hexagonal In1 Mg2 (space group P-62m, hexagonal), point defect Au_Mg (12-fold site), doped with 5.56% gold / PBEsol / lattice constant a 8.291 Å / lattice constant c 3.324 Å / mean distance from the doped site to its 12 nearest neighbours 3.090 Å / change in volume per atom -2.028 %
monoclinic Bi2 Sb4 Te9 (space group C2/m, monoclinic), sheet, 1-layer slab / PBE+D3(BJ) / ionization energy 5.02 eV
orthorhombic Pb3 S2 Se1 (space group Imm2, orthorhombic), (100) surface plane, d_slab = 4.3 Å / PBE / electron affinity 3.21 eV
orthorhombic Si4 Ta1 Ti3 (space group Pmmm, orthorhombic), neutral point defect v_Si (site 1 of 2), 32-atom host supercell / PBEsol / density of states within about 0.4 eV of the Fermi level 0.650 states/eV per atom
monoclinic Bi1 Sb1 Te3 (space group P2/m, monoclinic), sheet, 2L / optB88-vdW / electron affinity 4.58 eV
trigonal S1 Se1 W1 (space group P-3m1, trigonal), sheet, 4L / PET-OMAD-S+D3(BJ) (machine-learned potential) / cleavage energy 0.94 J/m2
As2 P1 Si3, sheet / LDA / ionization energy 5.57 eV
sapphire (Al2O3), point defect N_O, substituted fraction x = 1/24 / PBEsol / net spin moment of the cell 0.999 μB / largest spin moment on one atom 0.506 μB
tetragonal Ca1 In2 Si2 (space group P4mm, tetragonal) / MACE-MPA-0 (machine-learned potential) / energy of formation 0.10 eV/atom
orthorhombic ordered Hf0.25Ti0.75Si2 (space group Amm2, orthorhombic), neutral point defect v_Si (next to 2 Hf, 4 Si and 2 Ti), 36-atom supercell, referenced to the pure elements / LDA (remark: doubtful: it includes the strain energy of another functional's geometry) / defect formation energy 1.70 eV
InAlAsSb (space group R3m), (11-20) surface, 6.6 Å film / PBEsol (remark: doubtful: it includes the strain energy of another functional's geometry) / surface energy 0.62 J/m2
L12 TiPt3 (space group Pm-3m), (111) surface, 13.5 Å film / PBEsol / work function 5.33 eV; vs expt.: work function = 5.02 eV (single crystal, (111) face, ultraviolet photoelectron spectroscopy)